Computed values

1. Ni2MnTe3 (P63/mmc): r2SCAN calculated density 7.43 g/cc, ΔE vs. competing phases 82 meV atom⁻¹, atomisation energy per atom 3.48 eV per atom, total DOS at the Fermi energy 0.40 per eV per atom
2. NiCu15 (P-6m2), (0001) surface, spin polarisation off: r2SCAN specific surface energy 1.57 J/m2
3. Lu3Si4 (Cmcm): r2SCAN+rVV10 ΔH_f -0.74 eV per atom
4. AgHg2AlS4 (I-42m), V(S)⁰: r2SCAN change in total cell magnetization due to one vacancy 0.00 μ_B
5. silver indium sulfide (P-4m2): r2SCAN+rVV10 V/N 24.2 Å^3/atom; vs experiment: AgInS2 (R-3m): volume 19.76 Å³/atom (diffraction)
6. Cs3Ir2O8 (R-3m): r2SCAN V/N 21.3 Å^3/atom
7. calcium tetraboride (P4/mbm): LDA shear modulus of elasticity 122 GPa, Young's modulus 291 GPa
8. ZrPdSn (F-43m): the study of doping limits (r2SCAN+rVV10, against HSE06's band edges) n-type Fermi-level pinning position below the conduction band edge -0.82 eV, p-type Fermi level limit above E_v -0.55 eV
9. cesium magnesium bromide (P63/mmc): r2SCAN+rVV10 magnetic moment per atom 0.00 Bohr magnetons per atom
10. SrSbO3 (P21/c): HSE06 theoretical bandgap 2.08 eV
11. Mg5Te4Se (P3m1), Ag(Mg): the study of a defect (r2SCAN+rVV10, against HSE06's band edges, with one trapped carrier's self-interaction removed) ΔE_f of the defect at midgap under optimal growth conditions for its formation 0.30 eV
12. Pd12PtCu6 (R-3), (01-12) surface: r2SCAN specific surface energy 1.76 J/m2